We ran EAM (force field) on TiCo₂Ni (P4/mmm, no. 123) and found that its minimum optical phonon frequency ω_min at the Γ point (imaginary modes negative) is 166.2 cm^-1.
When FeB-type HfSi (Pnma, no. 62) (P = 5 GPa) is calculated with PET-OMAD-S (machine-learned potential) (remark: without LO-TO splitting), the highest optical phonon frequency at Γ is 422 cm^-1.
We ran optB88-vdW on AgAuN₄Te₂ (P1̄, no. 2) (ε_[010] = +1.5%, uniaxial) and found that its mean atomic volume is 27.2 Å3/atom.
We ran PBEsol on La4Mg3Ga (R-3m) and found that its near-Fermi-level density of states (DOS, window half-width ≈ 0.2 eV) is 1.002 states/eV per atom.
We ran HISS on Hf₂AlC (C2/m, no. 12) and found that its calculated VBM–CBM gap is 0.00 eV.
We ran PBEsol on Sc₄ZrN₄ (I4/m, no. 87) and found that its elastic stiffness coefficient c33 is 352.7 GPa, its elastic stiffness coefficient c44 is 122.6 GPa, its Poisson's ratio (Hill) is 0.212, its longitudinal wave velocity of the polycrystalline aggregate is 8.542 km/s, its transverse elastic wave velocity in the polycrystal is 5.162 km/s and its θD^el is 729.3 K.
We ran SevenNet-l3i5 (machine-learned potential) on CaSc₂Pd₃ (P4/mmm, no. 123) and found that its shear modulus (VRH average) is 20.33 GPa, its VRH Young's modulus is 56.37 GPa, its elastic stiffness coefficient c11 is 107.9 GPa, its elastic stiffness coefficient c12 is 69.30 GPa, its elastic stiffness coefficient c13 is 65.53 GPa and its elastic stiffness coefficient c33 is 128.6 GPa.
When Ta2PdSb3 (P-4m2) is calculated with HISS, the mean atomic volume is 19.9 Å3/atom.
We ran r2SCAN on Cs₂RbMg₃H₉ (R3̄m, no. 166) (remark: without LO-TO splitting) and found that its highest optical phonon frequency at Γ is 1256 cm^-1.
When SrRh₂B₂N (I4/mmm, no. 139) is calculated with SevenNet-l3i5 (machine-learned potential), the bulk modulus K is 159 GPa.
We ran r²SCAN+D3(BJ) on Fr₂NaBiH₂F₄ (I4/mmm, no. 139) and found that its orientationally averaged effective hole mass (harmonic average) is 1.324 m0.
When Ag3TiF7 (R3m) (-1% uniaxial strain along [11-20]) is calculated with r2SCAN, the strain energy is 0.200 meV atom⁻¹ and the tension-positive uniaxial stress is -0.498 GPa.
When CsPbCO₃F (P6̄m2, no. 187) is calculated with HSE06, the mean atomic volume is 18.3 Å3/atom. Experimentally, it has a volume of 18.35 Å³/atom (293 K, diffraction).
We ran QSGW on Be₄TeO₇ (F4̄3m, no. 216) and found that its calculated VBM–CBM gap is 5.82 eV.
We ran PBEsol on Ba2AlTaO6 (Fm-3m) (at 4 GPa) and found that its mean atomic volume is 12.2 Å3/atom.
We ran PBEsol on BaGa₂O₄ (C2, no. 5) and found that its theoretical density is 5.187 g/cm3, its nearest-neighbor distance averaged over all atoms is 1.956 Å, its lattice parameter a is 9.262 Å, its length of lattice vector b is 5.321 Å, its length of lattice vector c is 8.860 Å and its β (conventional cell) is 91.96 °.
We ran HISS on NaMoAl₂F₆ (Fm3̄m, no. 225) and found that its magnetic moment per atom is 0.30 μB/atom.
When SiS₂ (P3₂21, no. 154) (P = 4.5 GPa) is calculated with LDA, the εs is 10.5.
When NaScO₂ (R3m, no. 160) is calculated with HSE06, the mean atomic volume is 12.0 Å3/atom. Experimentally, NaScO2 (R-3m) has a volume of 11.77 Å³/atom (diffraction).
When Fr₂Ag₅AuS₄ (C2/m, no. 12) is calculated with r2SCAN, the formation energy from the elements is -0.54 eV atom⁻¹.
When CdNiC₂O₆ (R3̄, no. 148) ((0001) biaxial strain, ε = +2%) is calculated with HSE06, the calculated VBM–CBM gap is 5.03 eV.
We ran HISS on LaInSe2 (Pmn21) and found that its mean atomic volume is 26.8 Å3/atom.
We ran HSE06 on B2 CoGa (Pm3̄m, no. 221) (P = 6 GPa) and found that its mean atomic volume is 11.1 Å3/atom. As measured, CoGa (Pm-3m) at ambient pressure has a volume of 11.92 Å³/atom (diffraction).
When HfTaNi4Si4 (Cmmm) is calculated with LDA, the near-Fermi-level density of states (DOS, window half-width ≈ 0.4 eV) is 0.548 states/eV per atom.